When AgAuIn₃Sn in Pmm2, no. 25 (at 1.5 GPa) is calculated with DFT-PBEsol, the V/N is 23.2 A^3/atom.
We ran hybrid DFT (HSE06) on Cs₃HIRbTe in I4mm, no. 107 and found that its V/N is 47.1 A^3/atom.
Experiment gives NaBF4 (Cmcm) at ambient pressure a volume of 12.11 Å³/atom (diffraction). When ferruccite (NaBF4) in Cmcm (at 1.5 GPa) is calculated with PET-OMat-S (machine-learned potential), the V/N is 11.9 A^3/atom.
Experimentally, WIr3 (P63/mmc) has a volume of 14.35 Å³/atom (diffraction). When WIr3 in Pm-3m is calculated with hybrid DFT (HSE06), the V/N is 14.4 A^3/atom.
When chalcopyrite zinc tin nitride (at 7.5 GPa) is calculated with ωB97X, the V/N is 13.0 A^3/atom.
When O₄SnZr in Cmmm, no. 65 (at 4 GPa) is calculated with HISS, the V/N is 12.0 A^3/atom.
We ran r2SCAN-L on Pd₂Ta₃ in I4/mmm, no. 139 (+1% biaxial strain in the (001) plane) and found that its V/N is 17.1 A^3/atom.
We ran PET-OMat-S (machine-learned potential) on Co₃Ga₂InSc₆ in Cmmm, no. 65 and found that its V/N is 17.8 A^3/atom.
Experiment gives unstrained BaSe3 (P-421m) a volume of 28.15 Å³/atom (diffraction). We ran PET-MAD-S 1.6 (machine-learned potential) on BaSe3 in P-421m (+2.4% uniaxial strain along [100]) and found that its V/N is 29.0 A^3/atom.
When Ca₂RhSi in Amm2, no. 38 is calculated with LAK, the V/N is 24.6 A^3/atom.
We ran vdW-DF3-opt2 on MgGa2Se4 in R-3m and found that its V/N is 24.3 A^3/atom.
We ran DFT (r2SCAN) on Sn4Zn2S3Se3 in P3m1 and found that its V/N is 31.0 A^3/atom.
When CaO₆PbZr₂ in Imm2, no. 44 is calculated with DFT (LDA), the V/N is 13.2 A^3/atom.
When HfSn2GeO8 in Imm2 is calculated with PET-OMat-S+D3(BJ) (machine-learned potential), the V/N is 11.7 A^3/atom.
When unstrained K3VO4 (I-42m) is measured, the volume is 17.82 Å³/atom (diffraction). We ran DFT-PBEsol on tripotassium orthovanadate in I4̄2m, no. 121 (-2% biaxial strain in the (001) plane) and found that its V/N is 19.5 A^3/atom.
We ran DFT (LDA) on Y2NiP in Amm2 and found that its V/N is 19.1 A^3/atom.
When InIrMgZr in F4̄3m, no. 216 (-1.5% biaxial strain in the (001) plane) is calculated with optB88-vdW, the V/N is 18.1 A^3/atom.
When InLaSe₂ in Pmn2₁, no. 31 is calculated with PET-OMat-S (machine-learned potential), the V/N is 27.4 A^3/atom.
We ran DFT-PBEsol on Li₂S₃Si in Cc, no. 9 and found that its V/N is 19.1 A^3/atom.
When C₃Ca₂Sc in Immm, no. 71 is calculated with HSE12, the V/N is 17.0 A^3/atom.
When V2Ru3Zn in P4/mmm is calculated with DFT-PBEsol, the V/N is 13.2 A^3/atom.
We ran DFT-PBEsol on MgBi2O4 in C2/m and found that its V/N is 14.8 A^3/atom.
We ran PET-OMAD-S (machine-learned potential) on I₆K₂TlY in R3, no. 146 and found that its V/N is 45.1 A^3/atom.
In the lab, AgBiSr (P63/mmc) shows a volume of 29.10 Å³/atom (diffraction). We ran rev-vdW-DF2 on AgBiSr in P6₃mc, no. 186 and found that its V/N is 30.1 A^3/atom.